| Formula | Symmetry | Case | Method | Remark | Volume per atom [Å³ per atom] | measured |
|---|---|---|---|---|---|---|
| monoclinic Ni2CuAl | P2/m, #10 | - | EAM (force field) | doubtful: it relaxed to a cell whose proportions differ from the given one's by over 8% | 12.3 | - |
| hexagonal Te2Se | P63mc, #186 | - | HSE06+D3 | - | 30.2 | - |
| layered perovskite Sr2MoO4 | I4/mmm | - | GGA-PBEsol | - | 13.8 | - |
| beta-TeO2 | Pbca, #61 | - | rev-vdW-DF2 | - | 15.2 | volume = 15.36 Å³/atom (diffraction) |
| BeCdZnSe3 | Imm2 | - | r²SCAN | - | 22.6 | - |
| rhombohedral CdGa4Sb4Se | R3m, #160 | under biaxial strain of -0.8% in the (0001) plane | HSE | - | 28.6 | - |
| tetragonal Ti8AgAuAl6 | I4/mmm, #139 | - | MACE-MPA-0 (machine-learned potential) | - | 16.4 | - |
| Cu2ZnSiS4 | Ama2 | - | MACE-MPA-0 (machine-learned potential) | - | 18.4 | Cu2ZnSiS4 (Pmn21): volume = 18.26 Å³/atom (296 K, diffraction) |
| orthorhombic HfNb2Pd15Si3 | Cmmm, #65 | under uniaxial strain of +1.6% in the [010] direction | PET-OMAD-S (machine-learned potential) | - | 15.2 | - |
| tetragonal MnGaGe | P4/nmm, #129 | under biaxial strain of +2% in the (001) plane | SevenNet-l3i5 (machine-learned potential) | - | 15.7 | - |
| tetragonal Ru3Co2 | I4/mmm, #139 | under uniaxial strain of -1.2% in the [001] direction | LDA | - | 11.8 | - |
| triclinic In5AlAs2P4 | P1, #1 | under biaxial strain of +0.5% in the (010) plane | PET-OMAD-S+D3(BJ) (machine-learned potential) | - | 24.8 | - |
| hexagonal CdZnSSe | P63mc, #186 | - | r²SCAN | - | 24.1 | - |
| PbSb2O6-type SrSb2O6 | P-31m, #162 | - | GGA-PBEsol | - | 14.6 | volume = 14.35 Å³/atom (294 K, diffraction) |
| L10 CoPt | P4/mmm | +1% uniaxial strain along [001] | optB88-vdW | - | 13.5 | unstrained CoPt (P4/mmm): volume = 13.34 Å³/atom (diffraction) |
| tetragonal Cu2NiAl3 | P4/mmm, #123 | - | GGA-PBEsol | - | 12.5 | - |